BaSrZr2O6 (space group Pmm2), -2% uniaxial strain along [100] / GGA-PBEsol / atomic volume: 14.3 A^3/atom
trigonal In2AlAs3 (indium aluminum arsenide) (space group P3m1, No. 156), using the In2AlSb3 cell parameters / GGA-PBEsol / average nearest-neighbor distance: 2.721 angstrom / ⟨d⟩ from the As site to its 4 NNs: 2.771 angstrom
cubic BAs (space group F-43m, No. 216), using the BP cell parameters / r²SCAN / calculated direct band gap: 3.649 eV [measured: unstrained BAs (zinc blende, F-43m): smallest direct gap = 4.12 eV (300 K, spectroscopic ellipsometry)]
GaAl4As5 (space group Imm2) / MACE-MPA-0+D3(BJ) (machine-learned potential) / bulk modulus B0: 87 GPa
rhombohedral ordered Sc0.5In0.5N (space group R-3m, No. 166), biaxially strained by -0.5% in the (0001) plane / PET-OMAD-S+D3(BJ) (machine-learned potential) / atomic volume: 11.5 A^3/atom
trigonal Rh3Si2 (rhodium silicide) (space group P-3m1, No. 164), +2% biaxial strain in (0001), no Poisson relaxation / GGA-PBEsol / DOS within ~0.2 eV of EF: 0.248 states/eV per atom / strain energy per atom: 17.43 meV per atom / mean in-plane stress σ∥ (positive = tensile): 9.709 GPa
orthorhombic ordered Ga0.5Al0.5Sb (space group Pmc21, No. 26), +3.6% shear deformation between [100] and [010] / GGA-PBEsol / calculated direct band gap: 0.196 eV
rhombohedral PdPtS2 (palladium platinum sulfide) (space group R3m, No. 160) / LDA / DOS within ~0.2 eV of EF: 0.523 states/eV per atom / mean carrier speed at the Fermi energy: 6.117 10⁵ m/s
rhombohedral ordered In0.5Ga0.5Te (space group R3m, No. 160) / PBE+D3(BJ) / atomic volume: 32.3 A^3/atom
monoclinic ZrNb5N6 (zirconium niobium nitride) (space group C2/m, No. 12) / PET-OMat-S (machine-learned potential) / atomic volume: 11.2 A^3/atom
cubic CsPbF3 (space group Pm-3m) / GGA-PBEsol / calculated direct band gap: 2.513 eV
orthorhombic intermetallic TaAl3 (space group Cmmm, No. 65), using the TaW3 cell parameters / GGA-PBEsol / average nearest-neighbor distance: 2.735 angstrom / ⟨d⟩ from the Al site to its 8 NNs: 2.761 angstrom